DFT results

Task: estimate the HSE result for Mg3MnFe2Pt6 in Cmmm (remark: not the ground state; doubtful: the run may have ended in a false, metastable or unconverged electronic or spin state).
Answer: density of states N(E) averaged over approximately EF ± 0.4 eV 0.195 states/eV per atom, electron spin polarization in an energy window around EF -14.06 %, largest single-site spin moment (m_max) 4.362 μ_B and mixing energy relative to MgFePt2 and MgMnPt2 in the P4/mmm structure -5.850 meV per atom

As measured, Al3GaO6 (alloy, R-3c) has a band gap of 7.88 eV (film, XPS energy-loss onset).
Task: estimate the HISS result for Al3GaO6 in Pc (uniaxial strain ∥ [010]: +2%, transverse dimensions constant).
Answer: calculated Eg 7.30 eV